Computed values

We ran HSE06@PBE on a sheet of Mo2S3Se (remark: doubtful) and found that its ionization potential is 5.71 eV.
We ran SevenNet-0 (machine-learned potential) on Sr3HfSn2O9 (space group Cmmm) and found that its lowest optical phonon at the zone centre (negative if imaginary) is -111.2 cm⁻¹.
We ran WC on AlAgCu2 (space group P-3m1) (remark: doubtful) and found that its density of states within about 0.2 eV of the Fermi level is 0.278 states/eV per atom.
We ran DFT-PBE on LiCrO2 (space group C2/m) and found that its lattice constant a is 4.947 Å, its lattice constant b is 2.942 Å, its lattice constant c is 5.127 Å, its density is 4.272 g/cm³, its mean distance to the nearest neighbour is 2.028 Å and its β of the conventional cell is 108.7 °.
When LiCl (Fm-3m) is measured, the volume is 17.00 Å³/atom (diffraction). When B1 LiCl is calculated with PBEsol+D3(BJ), the volume is 15.5 Å³ per atom.
In experiments on Ba2VSi2O8 (P4bm), a = 8.483, c = 5.25 Å (diffraction). When fresnoite-type Ba2VSi2O8 is calculated with PBE+U, the lattice constant a is 8.592 Å and the lattice constant c is 5.302 Å.
We ran DFT-PBEsol on Pb6S5Se (space group C2/m) (+3% biaxial strain in (100), no Poisson relaxation) (remark: doubtful: the gap is so narrow that the bands may be inverted) and found that its hole mass (harmonic mean over directions) is 0.133 m_e.
When NbW3 (space group Fm-3m) is calculated with DFT-PBE, the density of states within about 0.2 eV of the Fermi level is 0.415 states/eV per atom, the mean Fermi velocity is 7.594 10⁵ m/s, the shear modulus (Hill average) is 117.6 GPa, the Young's modulus (Hill average) is 308.4 GPa, the elastic constant C11 is 463.8 GPa and the elastic constant C12 is 175.6 GPa.